With PBE, we obtain for monoclinic ordered W0.5Mo0.5Si2(100) surface (C2/m, #12) (15.7 Å film) a work function of 4.5 eV.

Calculations on Pb substituting for Al in KAlSeTe (Fmmm) (1 in 8) with BLYP (remark: doubtful) yield a net spin moment of the cell of 0.126 μB and a largest spin moment on one atom of 0.013 μB.

With PET-MAD-S 1.6 (machine-learned potential), we obtain for monoclinic OsRu (C2/m, #12) a volume of 14 Å³ per atom.

With LAK, we obtain for tetragonal Be4CdSe5(100) surface (I-4m2, #119) (7.4 Å film) a calculated band gap of 2.3 eV.

With GLLB-SC, we obtain for a slab cut parallel to the (10-10) plane of gallium monoarsenide (about 10 Å thick) a calculated band gap of 1.7 eV.

With PBEsol, we obtain for CoRh2O4 (I41/amd) a largest spin moment on one atom of 2.284 μB. As measured, CoRh2O4 (Fd-3m) has an ordered moment of 3.11 μB (for Co, at 4 K, by neutron diffraction, on a powder).

Calculations on a freestanding sheet of rhombohedral vanadium trichloride (R-3, #148) (2 layers) with PBE+D3(BJ) yield a cleavage energy of 0.2 J/m².

Calculations on rhombohedral SnPbSeTe(11-20) surface (R3m, #160) (4.4 Å film) with PBEsol yield an ionization potential of 4.7 eV.

With PBEsol, we obtain for a neutral N vacancy in wurtzite AlN (P63mc) (48-atom cell, N-rich) (remark: doubtful) a formation energy of 6.2 eV.

With LDA, we obtain for a sheet of Mo2S3Se (P21/m) (2 layers) a calculated band gap of 1.0 eV. Measurements on Mo2S3Se (alloy, P63/mmc) find an optical gap of 1.79 eV (1 layer, photoluminescence).

With revPBE+D3(BJ), we obtain for tetragonal ordered Si1.5Ge0.5C(100) surface (I-4m2, #119) (4.9 Å film) a density of states within about 0.2 eV of the Fermi level of 0.305 states/eV per atom.

With PBE+D3, we obtain for a freestanding sheet of monoclinic antimony(III) bromide (C2/m, #12) (2 layers) a calculated band gap of 2.4 eV.